## calcite-type InBO3 (No. 167)
PET-MAD-S 1.6 (machine-learned potential) results
average volume per atom: 10.5 Å³ per atom
expt.: volume 10.36 Å³/atom (296 K, diffraction)

## Na3As-type Li3P, +0.5% (11-20) biaxial strain
GW (G0W0 from PBE) results
calculated smallest valence-to-conduction band gap at the same k-point: 2.958 eV

## SnGe (F-43m), -3% biaxial strain in the (001) plane
WC results
density of states within about 0.2 eV of the Fermi energy: 0.049 states/eV per atom
elastic strain energy: 14.68 meV per atom
average in-plane stress (tensile positive): -2.821 GPa

## AlB2-type ZrB2 (P6/mmm), -0.5% biaxial strain in the (10-10) plane
DFT-PBEsol results
e-ph coupling constant: 0.113
electron mean free path at 300 K: 52.40 nm

## In3P2As (No. 119)
DFT-PBEsol results
elastic modulus C33: 88.73 GPa
elastic modulus C44: 40.34 GPa
Hill-averaged Poisson ratio: 0.292
Vickers hardness predicted by an empirical model: 4.579 GPa
polycrystalline longitudinal sound velocity: 4.512 km/s
aggregate shear-wave velocity VS: 2.448 km/s

## MgGeP2 (No. 166)
DFT-r2SCAN results
average volume per atom: 17.7 Å³ per atom

## α-ThSi2-type LaSi2
PET-OMAD-S (machine-learned potential) results
wavenumber of the lowest-lying optical phonon at the Brillouin zone centre (negative if imaginary): -98.11 cm-1

## CaMg2Sb2 (No. 164), -0.5% (0001) biaxial strain
DFT-PBEsol results
remark: without LO-TO splitting
ω_max(Γ): 246 cm-1